DFT results

orthorhombic CaYAl8 in Cmmm, orthorhombic / PET-OMAD-S (machine-learned potential) / V/N: 20 Å³ per atom
Mo2VSnS8 in P-6m2 / PBE+D3(BJ) / V/N: 18 Å³ per atom
cubic K2PtBr6 in Fm-3m, cubic, under an applied pressure of 2 GPa / MACE-MPA-0 (machine-learned potential) / V/N: 30 Å³ per atom
orthorhombic ZrTaTi2Si4 in Pmmm, orthorhombic / DFT-PBEsol / V/N: 15 Å³ per atom
orthorhombic MnSO4 in Cmcm, orthorhombic, ferromagnetic (001) sheets with alternating magnetization / AM05 / V/N: 12 Å³ per atom; vs expt.: MnSO4 (Cmcm): volume 12.09 Å³/atom (diffraction)
tetragonal CoNiSi4 in P4/mmm, tetragonal, ε_[001] = -1.5%, uniaxial / AM05 / V/N: 13 Å³ per atom
monoclinic Hf3ZrTi2N6 in C2/m, monoclinic / DFT-PBEsol / V/N: 11 Å³ per atom
rhombohedral Sc2Hf3C4N in R3m, rhombohedral / DFT-PBEsol / V/N: 12 Å³ per atom